Compound & Symmetry & System & Method & Remark & Result & experiment \\
\hline
Cr$_{3}$Hf$_{2}$Ta$_{3}$C$_{8}$ & P2/m & - & HSE06 & - & mean density of states in a window of roughly ±0.4 eV centred on E$_{F}$ 0.175 states/eV per atom; DOS spin polarization near E$_{F}$ 29.47 %; maximum local spin moment 2.438 Bohr magnetons & - \\
Ca$_{2}$LaYGa$_{4}$Si$_{4}$ & C2/m & - & r2SCAN+SOC & - & mean density of states in a window of roughly ±0.4 eV centred on E$_{F}$ 0.330 states/eV per atom & - \\
Ti$_{3}$VC$_{2}$P$_{2}$ & P3m1 & - & r2SCAN & - & mean density of states in a window of roughly ±0.4 eV centred on E$_{F}$ 0.442 states/eV per atom & - \\
Fe14AlPb & Cmmm & - & HSE12 & - & mean density of states in a window of roughly ±0.4 eV centred on E$_{F}$ 0.281 states/eV per atom; DOS spin polarization near E$_{F}$ -29.68 %; maximum local spin moment 3.125 Bohr magnetons & - \\
Pt$_{8}$GaGe$_{2}$ & Immm & - & r2SCAN & - & mean density of states in a window of roughly ±0.4 eV centred on E$_{F}$ 0.417 states/eV per atom & - \\
NbWS$_{2}$Se$_{2}$ & Pm & under biaxial strain of +1.6% in the (001) plane, other dimensions fixed & r2SCAN+D3(BJ) & - & mean density of states in a window of roughly ±0.4 eV centred on E$_{F}$ 0.343 states/eV per atom; energy difference ΔE with respect to the unstrained lattice 7.424 meV per atom; average in-plane stress (σ$_{xx}$ + σ$_{yy}$)/2 (tensile > 0) 3.789 GPa & - \\
Sb$_{4}$MnSe$_{8}$ & R$\bar{3}$m & under biaxial strain of +2.4% in the (0001) plane, other dimensions fixed & r2SCAN & - & mean density of states in a window of roughly ±0.4 eV centred on E$_{F}$ 0.425 states/eV per atom; DOS spin polarization near E$_{F}$ 12.28 %; maximum local spin moment 4.305 Bohr magnetons; energy difference ΔE with respect to the unstrained lattice 9.501 meV per atom; average in-plane stress (σ$_{xx}$ + σ$_{yy}$)/2 (tensile > 0) 2.310 GPa & - \\
NbPt$_{4}$SSe$_{9}$ & P3m1 & - & optB88-vdW & - & mean density of states in a window of roughly ±0.4 eV centred on E$_{F}$ 0.267 states/eV per atom & - \\
AlB2-type CrB2 & P6/mmm & - & LAK & - & mean density of states in a window of roughly ±0.4 eV centred on E$_{F}$ 0.441 states/eV per atom; maximum local spin moment 2.232 Bohr magnetons & ordered moment = 0.5 μB (hexagonal C32 (AlB2-type), single crystal, for Cr, neutron scattering) \\
Nb4GaS8 & F-43m & at 2 GPa & PBEsol & - & mean density of states in a window of roughly ±0.4 eV centred on E$_{F}$ 0.478 states/eV per atom & - \\
Nb$_{2}$MoAl$_{12}$ & Cm & uniaxially strained by +0.5% along [010] & r2SCAN & - & mean density of states in a window of roughly ±0.4 eV centred on E$_{F}$ 0.418 states/eV per atom; energy difference ΔE with respect to the unstrained lattice 0.211 meV per atom; uniaxial stress σ (positive in tension) 0.965 GPa & - \\
sigma-Ta$_{2}$Al & P4$_{2}$/mnm & uniaxially strained by +0.5% along [100] & optPBE-vdW & - & mean density of states in a window of roughly ±0.4 eV centred on E$_{F}$ 0.643 states/eV per atom & - \\
Ti$_{2}$Ta$_{2}$Se$_{7}$Te & Pm & - & r2SCAN+D3(BJ) & - & mean density of states in a window of roughly ±0.4 eV centred on E$_{F}$ 0.429 states/eV per atom & - \\
Sb$_{2}$AsTe & R$\bar{3}$m & - & HSE06 & - & mean density of states in a window of roughly ±0.4 eV centred on E$_{F}$ 0.492 states/eV per atom & - \\
Hf$_{4}$Pd$_{2}$AgAu$_{5}$ & I4mm & I4mm ordering, 40% unlike pairs & MGGAC & - & mean density of states in a window of roughly ±0.4 eV centred on E$_{F}$ 0.336 states/eV per atom & - \\
Ag$_{12}$Sn$_{2}$BiP & I4/mmm & - & optB88-vdW & - & mean density of states in a window of roughly ±0.4 eV centred on E$_{F}$ 0.287 states/eV per atom & - \\
Ga$_{5}$AlN$_{3}$As$_{3}$ & P3m1 & under biaxial strain of +2.4% in the (0001) plane, other dimensions fixed & HSE06 & - & mean density of states in a window of roughly ±0.4 eV centred on E$_{F}$ 0.067 states/eV per atom & - \\
MnP2 & P6/mmm & - & optB88-vdW & not the ground state; doubtful: this method may have relaxed the cell to another structure than the given one & mean density of states in a window of roughly ±0.4 eV centred on E$_{F}$ 0.775 states/eV per atom; DOS spin polarization near E$_{F}$ -8.37 %; maximum local spin moment 3.974 Bohr magnetons & - \\
TiMnV$_{4}$Mo$_{2}$ & Pmmn & - & PBEsol & - & mean density of states in a window of roughly ±0.4 eV centred on E$_{F}$ 1.074 states/eV per atom & - \\
TaTcIrAl & F$\bar{4}$3m & - & MS1 & - & mean density of states in a window of roughly ±0.4 eV centred on E$_{F}$ 0.059 states/eV per atom & - \\
Co$_{6}$Al$_{5}$Ga$_{3}$ & Pm & Pm ordering, 75% unlike pairs & vdW-DF3-opt1 & - & mean density of states in a window of roughly ±0.4 eV centred on E$_{F}$ 0.698 states/eV per atom & - \\
Co$_{9}$ZnGa$_{2}$ & P4/mmm & - & TM & doubtful: the cells may be in different spin or electronic states, so their differences needn't come from the stated change & mean density of states in a window of roughly ±0.4 eV centred on E$_{F}$ 1.036 states/eV per atom; DOS spin polarization near E$_{F}$ -73.95 % & - \\
Fr$_{8}$Pd$_{4}$Bi$_{3}$Sb & Imm2 & - & EV93 & - & mean density of states in a window of roughly ±0.4 eV centred on E$_{F}$ 0.700 states/eV per atom & - \\
FeCo$_{6}$Ga$_{3}$ & P2$_{1}$/m & uniaxially strained by -1.5% along [100] & HSE06 & - & mean density of states in a window of roughly ±0.4 eV centred on E$_{F}$ 0.284 states/eV per atom; DOS spin polarization near E$_{F}$ -16.16 %; maximum local spin moment 3.253 Bohr magnetons & - \\